Calculated properties

Formula, Space group, Case, Method, Remark, Volume [Å^3/atom], measured
NaLiAg2HfS4, P-42m, -1% biaxial strain in the (001) plane, SCAN, -, 24, -
NSe2, Im-3, -, PET-OMat-S+D3(BJ) (machine-learned potential), -, 22, -
Bi4Te4I3Cl, Cm, -, rVV10, -, 38, -
CaLaPd2As2, P-3m1, -, optB88-vdW, -, 22, -
Sc2PbTiO6, R3, under biaxial strain of +3.6% in the (0001) plane, MACE-MPA-0 (machine-learned potential), -, 13, -
MgCdSn2P2As2, P1, -, r2SCAN, -, 27, -
Sr2Ir, Fm-3m, -, N12, -, 31, -
Mn3ZnS2Te2, R3m, -, r2SCAN, not the ground state, 26, -
B2 nickel monoaluminide, -, -, LDA, -, 11, volume = 11.96 Å³/atom (diffraction)
SrScPt2Zn, I-4m2, -, PBEsol, -, 21, -
ZrNiSi, P4/nmm, -, PBEsol, -, 15, -
SrAg2GaS4, I-42m, -, vdW-DF3-opt2, -, 21, -
Ra2LaMoO6, Fm-3m, under biaxial strain of -1.5% in the (001) plane, PBEsol, -, 16, -
AuAg2, C2/m, under biaxial strain of -0.75% in the (001) plane, CHGNet 0.3.0 (machine-learned potential), -, 18, -
Zr8FeNi3, P422, -, EAM (force field), -, 18, -
scheelite-type sodium bismuth tungstate, I-4, -, r2SCAN, -, 13, -